Computed values

compound	symmetry	case	functional	calculated band-gap energy [eV]	measured
chalcopyrite MgSiP$_2$	I$\bar{4}$2d, #122	-1.5% uniaxial deformation along [110]	DFT-PBEsol	1.2	unstrained MgSiP2 (chalcopyrite, I-42d): band gap = 2.34 eV (UV-vis-NIR transmittance)
NaO2Br	C2/c	on the lattice of NaO2Cl	DFT-r2SCAN	1.8	-
tetragonal Sc$_3$TiPd$_4$	I4/mmm, #139	(001) plane strained biaxially by +2%	DFT-r2SCAN	0.0	-
rhombohedral C	R$\bar{3}$m, #166	-1% uniaxial deformation along [0001]	HSE12s	0.0	unstrained C (diamond, Fd-3m): band gap = 5.48 eV (0 K)
Ge2S5	C2/m	-	DFT-HSE06	1.9	-
monoclinic PtSnSe$_3$	C2/m, #12	-	DD-RSH-CAM	1.6	-
trigonal Al$_2$B$_2$N$_3$As	P3m1, #156	using the Ga$_2$B$_2$N$_3$As cell parameters	r2SCAN+rVV10	0.0	-
SnTe	Pm-3m	at 2 GPa	HSEsol	0.0	SnTe (NaCl type, Fm-3m) at ambient pressure: band gap = 0.18 eV (at L)